Computed values

DFT (r2SCAN) predicts that lithium niobium oxide (LiNb2O5) (Pmmn, #59) has an average volume per atom of 12.3 Å3/atom.

DFT (r2SCAN) predicts that zircon-type LuVO4 (I41/amd) has an average volume per atom of 12.7 Å3/atom. As measured, it has a volume of 12.80 Å³/atom (298 K, diffraction).

PET-OMat-S (machine-learned potential) predicts that Si3GeSn2 (Imm2, #44) has an average volume per atom of 25.8 Å3/atom.

WC gives cobalt hafnium zirconium silicide (Co4HfZrSi4) (Cmmm, #65) an average volume per atom of 13.2 Å3/atom.

DFT (PBE) gives Ga2AlAs2Sb (I-4m2, #119) an average volume per atom of 25.7 Å3/atom.

PET-OMat-S (machine-learned potential) predicts that ZrTiGe2Si2 (F222, #22) has an average volume per atom of 16.5 Å3/atom.

DFT (PBE) predicts that ε-Ti2N has an average volume per atom of 12.4 Å3/atom. In experiments on it, the volume is 12.37 Å³/atom (diffraction).

MACE-MPA-0+D3(BJ) (machine-learned potential) gives Sb2S3 (R-3m, #166) an average volume per atom of 23.6 Å3/atom. Experimentally, Sb2S3 (Pnma) has a volume of 24.30 Å³/atom (diffraction).